1. Na5Lu3Fe2O10 [C2/m]: the learned potential PET-OMATPES, at its own relaxed structure and not DFT's mean atomic volume of the MLFF-optimized structure 11.92 A^3/atom, formation energy ΔEf with structures relaxed and evaluated by a machine-learned interatomic potential -2.575 eV/atom, ΔE_MLIP vs. competing phases (all phases MLIP-relaxed) 9 meV per atom
2. MnFe2P6 [Pnnm]: GGA-PBE maximum local magnetic moment 0.94 μ_B, μ_0M_s 0.10 T, abs(P(EF)) 100 %, energy of the lowest non-ferromagnetic order relative to the ferromagnetic state 0.0 meV per magnetic atom
3. MoO3 [P4/nmm]: HSE calculated minimum direct band gap 0.82 eV; vs observed: MoO3 (orthorhombic alpha-MoO3, Pnma): smallest direct gap = 3.2 eV (nanostructure, diffuse reflectance spectroscopy)
4. Na3InV2O8 [C2/m]: r²SCAN ΔHf -2.37 eV/atom
5. (PCl4)(ICl2) [P-42_1m]: r2SCAN+rVV10 ΔHf -0.71 eV/atom
6. Ba2Ag3O4Br2 [I4/mmm]: rev-vdW-DF2 ΔHf -1.25 eV/atom
7. tetragonal Ruddlesden-Popper Sr3Hf2O7, NM calculation: GGA-PBE mass density 6.73 g/cm³, cohesive energy per atom 6.50 eV/atom
8. LiMgP [Pnma]: r2SCANh ΔHf -0.91 eV/atom